Calculated properties

When unstrained NiO3Ti (R-3) is measured, the saturation moment per atom is 0.446 μB (in a saturating field, 1.5 K, pulsed-field magnetisation). HSE06 predicts that NiO₃Ti [R32] ((0001) in-plane biaxial strain of -3%) (remark: not the ground state) has a net spin moment of 0.40 μ_B/atom. r2SCAN predicts that CoFe₃Mn₂ [C2/m] ((001) in-plane biaxial strain of -1.6%) has a net spin moment of 2.15 μ_B/atom. In the lab, Fe3Sn (P63/mmc) shows a net moment of 1.7 μB/atom (at 2 K, by SQUID magnetometry, on a single crystal). r2SCAN gives Fe₃Sn [P6₃/mmc] (uniaxial strain ∥ [11̄00]: +1%) a net spin moment of 1.90 μ_B/atom. optB88-vdW gives MnFe4Pt3Pd4 [Pmmm] (remark: not the ground state) a net spin moment of 1.53 μ_B/atom. rVV10 predicts that CrPPd [P6̄2m] (120° spin configuration) has a net spin moment of 0.00 μ_B/atom. SCAN+rVV10 gives Ge₃Pu [Pm3̄m] (remark: not the ground state) a net spin moment of 1.26 μ_B/atom. HSE06 predicts that Mn₃Pt [Pm3̄n] has a net spin moment of 3.18 μ_B/atom. optB88-vdW predicts that IrMnRhV [Pmmm] ((001) in-plane biaxial strain of +4.5%) (remark: doubtful) has a net spin moment of 0.38 μ_B/atom.